Na3PSe4 (sodium tetraselenophosphate) [P-421c, #114], (1 0 0) facet, 11.1 Å slab; PBE0@PBE; calculated direct gap E_g,dir 3.170 eV
rucklidgeite (Bi2PbTe4), free-standing 2D crystal, 2-layer slab; HSEsol; calculated direct gap E_g,dir 1.012 eV
Al2InN3 [P3m1, #156]; GGA-PBE; calculated direct gap E_g,dir 1.103 eV
α-GeTe [R3m]; HSE06@PBE; calculated direct gap E_g,dir 1.020 eV
MoSeTe [P-3m1, #164], free-standing 2D crystal, 1 monolayer; PBE0@PBE; calculated direct gap E_g,dir 2.574 eV
ordered Cd0.2Zn0.8Se(1 0 0) slab [I-4m2, #119], 6.2 Å slab; GGA-PBE; calculated direct gap E_g,dir 1.633 eV; vs experiment: Cd0.2Zn0.8Se (alloy, zincblende, F-43m): band gap = 2.37 eV (film, 300 K, spectroscopic ellipsometry)
MgO2Sn(0 1 0) slab [P21/m, #11], 7.0 Å slab; HSE06+D3(BJ); calculated direct gap E_g,dir 2.716 eV
vacancy-ordered double perovskite cesium hexaiodotellurate(IV), (1 1 1) facet, 13.4 Å slab; HSE06@PBE; calculated direct gap E_g,dir 2.068 eV
chalcopyrite CGSe(1 1 0) slab, 8.0 Å slab; HSE06+D3(BJ); calculated direct gap E_g,dir 1.987 eV; vs experiment: bulk CuGaSe2 (chalcopyrite, I-42d): band gap = 1.68 eV (300 K)
GeSeSnTe [R3m, #160]; r²SCAN; calculated direct gap E_g,dir 0.277 eV
AlCl3 (aluminium trichloride) [C2/m, #12]; HSE06@PBE; calculated direct gap E_g,dir 6.682 eV
LiCa4GaAs4 [Cm], (010) surface, 8.5 Å film; HSE06@PBE; calculated direct gap E_g,dir 1.001 eV
trigonal Te [P3221]; HSE; calculated direct gap E_g,dir 0.629 eV; vs experiment: band gap = 0.33 eV
ZnTe (zinc telluride) [F-43m, #216], (1 1 0) facet, 8.5 Å slab; HSE; calculated direct gap E_g,dir 2.899 eV; vs experiment: bulk ZnTe (cubic, F-43m): band gap = 2.2 eV (298 K)
cotunnite (plumbous chloride) [Pnma, #62], (1 0 0) facet, 7.5 Å slab; WC; calculated direct gap E_g,dir 2.812 eV; vs experiment: PbCl2 (Pnma): band gap = 4.86 eV (probably a direct gap, at an unstated temperature, from optical spectra, on microcrystals embedded in NaCl)
ordered ZnS0.6Se0.4 [R3m, #160]; PBE+D3; calculated direct gap E_g,dir 1.868 eV